{"formula": "Ca4MgTe2S3", "sg": "Imm2", "xc": "DFT (PBEsol)", "volume [Å³/atom]": 25}
{"formula": "Al4Ge", "sg": "I4/m, #87", "xc": "DFT-LDA", "volume [Å³/atom]": 16}
{"formula": "nickel metasilicate", "sg": "R-3, #148", "case": "under uniaxial strain of -0.75% in the [0001] direction", "xc": "r2SCAN meta-GGA", "volume [Å³/atom]": 9}
{"formula": "ZrIrSb", "sg": "F-43m", "case": "-2.4% biaxial strain in the (001) plane", "xc": "DFT-LDA", "volume [Å³/atom]": 20}
{"formula": "ordered RhGa0.25Al0.75", "sg": "P4/mmm, #123", "xc": "r2SCAN meta-GGA", "volume [Å³/atom]": 13}
{"formula": "Zn3N2", "sg": "P63/mmc", "xc": "MACE-MPA-0 (machine-learned potential)", "volume [Å³/atom]": 12}
{"formula": "MgPbF6", "sg": "R-3, #148", "experiment": "volume 13.88 Å³/atom (diffraction)", "xc": "HSE06 hybrid DFT", "volume [Å³/atom]": 15}
{"formula": "MgIn2SnAs4", "sg": "I-42m, #121", "case": "at 2 GPa", "xc": "HSE06 hybrid DFT", "volume [Å³/atom]": 27}
{"formula": "Sn3P4", "sg": "P-43m", "xc": "r2SCAN meta-GGA", "volume [Å³/atom]": 25}
{"formula": "L12 Cu3Al", "sg": "Pm-3m, #221", "xc": "PET-MAD-S 1.6 (machine-learned potential)", "volume [Å³/atom]": 12}
{"formula": "CsNaMoCl6", "sg": "P312, #149", "xc": "r2SCAN meta-GGA", "volume [Å³/atom]": 34}
{"formula": "ZrGa2Ge", "sg": "I4/mmm, #139", "xc": "DFT (PBEsol)", "volume [Å³/atom]": 17}
{"formula": "GaAl2N3", "sg": "P4/nmm, #129", "case": "at 20 GPa", "xc": "PET-OMAD-S (machine-learned potential)", "volume [Å³/atom]": 8}
{"formula": "Na2PbGeCl6", "sg": "R3", "xc": "HSE06 hybrid DFT", "volume [Å³/atom]": 30}
{"formula": "V5Au", "sg": "Cmmm", "xc": "SOGGA11", "volume [Å³/atom]": 15}
{"formula": "CaMg2Cu2", "sg": "I4/mmm, #139", "xc": "MACE-MPA-0 (machine-learned potential)", "volume [Å³/atom]": 21}
{"formula": "CsRbAl2S4", "sg": "C2", "xc": "PET-OMAD-S (machine-learned potential)", "volume [Å³/atom]": 29}
{"formula": "YCoSi", "sg": "P4/nmm, #129", "xc": "SevenNet-0 (machine-learned potential)", "volume [Å³/atom]": 18}
{"formula": "ordered InSe0.5S0.5", "sg": "Cm, #8", "xc": "r2SCAN+D3(BJ)", "volume [Å³/atom]": 25}
{"formula": "tin monoarsenide", "sg": "C2/m, #12", "xc": "r2SCAN+rVV10", "volume [Å³/atom]": 28}
{"formula": "Sr2CuGa3", "sg": "P-6m2, #187", "xc": "r2SCAN meta-GGA", "volume [Å³/atom]": 25}
{"formula": "Cd2Si2P3Sb", "sg": "C2", "xc": "HSE06 hybrid DFT", "volume [Å³/atom]": 23}
{"formula": "HfSiO4", "sg": "I41/amd", "case": "-1% biaxial strain in the (110) plane", "experiment": "unstrained HfSiO4 (I41/amd): volume 10.73 Å³/atom (diffraction)", "xc": "r2SCAN0", "volume [Å³/atom]": 11}
{"formula": "In3NO3", "sg": "R-3m", "xc": "DFT (PBEsol)", "volume [Å³/atom]": 14}
{"formula": "Y2CoGe3", "sg": "Cm, #8", "xc": "PET-OMat-S (machine-learned potential)", "volume [Å³/atom]": 19}
{"formula": "PbSiN2", "sg": "I-42d, #122", "xc": "DFT (PBEsol)", "volume [Å³/atom]": 13}
{"formula": "Al4GeSb2Te", "sg": "I-42m, #121", "xc": "DFT (PBEsol)", "volume [Å³/atom]": 28}
{"formula": "Al7N3Sb4", "sg": "R3, #146", "xc": "PET-OMat-S (machine-learned potential)", "volume [Å³/atom]": 19}
{"formula": "ordered Sc0.5In0.5N", "sg": "P-3m1, #164", "xc": "DFT (PBEsol)", "volume [Å³/atom]": 12}
{"formula": "ZrWS2Te2", "sg": "P3m1", "xc": "optB88-vdW", "volume [Å³/atom]": 24}
{"formula": "SbN2S2", "sg": "C2/m, #12", "xc": "HSE06+D3(BJ)", "volume [Å³/atom]": 22}
{"formula": "Cu4SnSiS6", "sg": "Cm", "case": "-2.4% biaxial strain in the (001) plane", "xc": "HSE06 hybrid DFT", "volume [Å³/atom]": 18}